First-principles data

DFT-PBEsol gives Ti5WGe2Si2 (Cmmm) (remark: without LO-TO splitting) a maximum zone-center phonon frequency (no LO-TO splitting) of 361 1/cm.

DFT-r2SCAN gives La3AlTl3Sn2 (Cm) a heat of formation of -0.58 eV per atom.

DFT-HSE06 gives Kr_{i}⁰ in BeZnTe2 (Pmc21) (32-atom cell, from the pure elements) an E_form of 4.01 eV.

DFT-r2SCAN predicts that Se_{Te} (site 3 of 5) in TlGe3SbTe5 (Cm) (1 in 15) has a length of lattice vector a of 7.390 Å, a unit-cell edge length b of 4.266 Å, a c lattice constant of 19.17 Å, an average of the 6 shortest interatomic distances from the doping site of 2.999 Å and a ΔV/V (per-atom volumes) of -0.908 %.

mBEEF predicts that AuSnBi2(1 0 0) surface (Pmmn) (7.8 Å film) has a workfunction of 4.45 eV.

DFT-r2SCAN gives Co2Ni2PdPt5Cu6 (P1) a magnetic moment per atom of 0.40 Bohr magnetons per atom.

r2SCAN+rVV10 gives Fe_{Zn} in wurtzite ZnSe (P63mc) (12.5% Fe) a total spin moment ms of the cell of 4 μB and a largest single-site spin moment (m_max) of 3.436 μB.

WC predicts that AgGeSiP3 (Cm) has a density of electronic states g(E) within roughly 0.4 eV on either side of the Fermi level of 0.141 states/eV per atom.

DFT-r2SCAN predicts that V_{Al}⁰ (site 2 of 3) in ordered Ga0.25Al0.75N (Cc) (32-atom cell) has a theoretical largest gap near EF of 1.445 eV. In the lab, Ga0.25Al0.75N (alloy, wurtzite, P63mc) shows a band gap of 5.25 eV (film, 300 K, deep-UV photoluminescence).

DFT-PBEsol gives CrPO4F (C2/c) a density of electronic states g(E) within roughly 0.4 eV on either side of the Fermi level of 0.389 states/eV per atom, a spin polarization near EF of 99.97 % and a largest single-site spin moment (m_max) of 1.769 μB.

rVV10 gives S_{I} (1-fold site) in TeI4 (P-1) (1 in 24) a length of lattice vector a of 7.059 Å, a unit-cell edge length b of 7.196 Å, a c lattice constant of 8.453 Å, an average distance from the dopant site to its nearest neighbor of 2.261 Å and a ΔV/V (per-atom volumes) of -2.150 %.

DFT-HSE06 gives Ba5SrPd4Cd4 (C2/m) a theoretical energy band gap of 0.00 eV.